Calculations on CdCu2GeTe4 (space group I-42m) with DFT (r2SCAN) (remark: without LO-TO splitting) yield a highest optical phonon frequency at Γ of 223 cm-1.
Calculations on V2HfSrO8 (space group P-3m1) with DFT (r2SCAN) (remark: without LO-TO splitting) yield a highest optical phonon frequency at Γ of 988 cm-1.
With rVV10, we obtain for PdTeSe (space group P21/c) (uniaxial [010] strain of +1.6%, laterally clamped) (remark: without LO-TO splitting) a highest optical phonon frequency at Γ of 186 cm-1.
With DFT (r2SCAN), we obtain for wakefieldite (yttrium orthovanadate) (remark: without LO-TO splitting) a highest optical phonon frequency at Γ of 916 cm-1. In the lab, it shows a highest zone-centre phonon of 891.1 cm⁻¹ (Raman).